According to PBEsol, Al2InGa3Sb6 in P31m has a volume of 30 Å³ per atom. At the PBEsol level, ordered Sn0.375Si0.125Ge0.5 in P-43m shows a density of states within about 0.4 eV of the Fermi level of 0.062 states/eV per atom. According to PET-MAD-S 1.6 (machine-learned potential), the Zr2Ag(001) surface in I4/mmm (slab thickness = 12.1 Å) has a surface energy of 2.5 J/m². At the r²SCAN level, the InBP2(11-20) surface in R3m (slab thickness = 5.4 Å) shows an ionization energy of 4.3 eV. According to PBE, the (100) surface of NiFe in P4/nmm (3.7 Å film) has a surface energy of 2.3 J/m². At the r2SCAN+rVV10 level, neutral molybdenum on the titanium site in TiMoS2Se2 in P3m1 (24-atom host supercell) shows a mean outward shift of the defect site's first shell of neighbours of -0.013 Å and a largest shift of a host atom of 0.036 Å. At the r²SCAN level, the antifluorite Mg2Si(110) surface (slab thickness = 4.5 Å) shows a computed band gap of 0.8 eV. Measurements on bulk Mg2Si (Fm-3m) find a band gap of 0.77 eV (extrapolated to 0 K). According to rSCAN, an atomically thin sheet of NbMoSe4 in Pmma (layer count 2) has a computed band gap of 0.0 eV. According to PBEsol, a titanium dopant on a scandium site in C15 ScIr2 (1 out of 8) has a density of states within about 0.4 eV of the Fermi level of 0.827 states/eV per atom. According to WC, TiWNi4 in C2/m (remark: doubtful: it includes the strain energy of another functional's geometry) has a formation energy of -0.3 eV per atom. According to PBEsol, a gold dopant on a lead site in rock-salt PbSe (1 out of 16) (remark: doubtful: it includes the strain energy of another functional's geometry) has a substitution energy of 2.4 eV. At the MS2 level, Co2PtNiSi4 in Pm (remark: doubtful: it includes the strain energy of another functional's geometry) shows a formation energy of -0.5 eV per atom. According to PBE+D3(BJ), an atomically thin sheet of NbWMo2S8 in Pm (layer count 2) has a density of states within about 0.2 eV of the Fermi level of 0.316 states/eV per atom. According to r²SCAN, the β-SbO2(001) surface (slab thickness = 11.7 Å) has a work function of 6.6 eV. According to PBE, a nitrogen dopant on an oxygen site (site 2 of 2) in GaAlO3 in R32 (16.7% N-doped) has a net spin moment of the cell of 1 μB and a largest spin moment on one atom of 0.558 μB. According to PBEsol, a neutral Ga vacancy (next to 4 P) in Ga3P2As in P3m1 (24-atom cell) has a net spin moment of the cell of 1.08 μB and a largest spin moment on one atom of 0.122 μB. At the LDA level, a nitrogen dopant on an oxygen site (site 1 of 8) in ordered Hf0.25Ti0.75O2 in Cm (1 out of 24) shows a net spin moment of the cell of 1 μB and a largest spin moment on one atom of 0.409 μB. At the PET-OMat-S (machine-learned potential) level, a calcium dopant on an yttrium site in YAgF4 in R-3m (1 out of 4) shows a substitution energy of 3.0 eV. At the r2SCAN+rVV10 level, La2CuAl7 in P4mm shows a density of states within about 0.4 eV of the Fermi level of 0.345 states/eV per atom. At the PBEsol level, ordered Al0.75Ga0.25N in Pm shows a lattice constant a of 5.043 Å, a lattice constant b of 3.130 Å, a lattice constant c of 5.417 Å, a density of 4.014 g/cm³, a mean distance to the nearest neighbour of 1.897 Å and a mean distance from Al to its 4 nearest neighbours of 1.897 Å. According to PBEsol, an iron dopant on a cobalt site in CoCuSi4 in R-3m (1 out of 4) has a lattice constant a of 3.848 Å, a lattice constant c of 18.84 Å, a mean distance from the doped site to its 8 nearest neighbours of 2.301 Å and a change in volume per atom of -0.213 %. According to PBE, the (11-20) surface of GaAlNAs in P3m1 (5.3 Å film) has an ionization energy of 5.0 eV. According to PBE, a neutral Br vacancy in KNaBr2F8 in I422 (24-atom cell) has a mean outward shift of the defect site's first shell of neighbours of 0.922 Å and a largest shift of a host atom of 1.898 Å. According to SevenNet-l3i5 (machine-learned potential), the CoRu(11-20) surface in R-3m (slab thickness = 9.0 Å) has a surface energy of 2.6 J/m².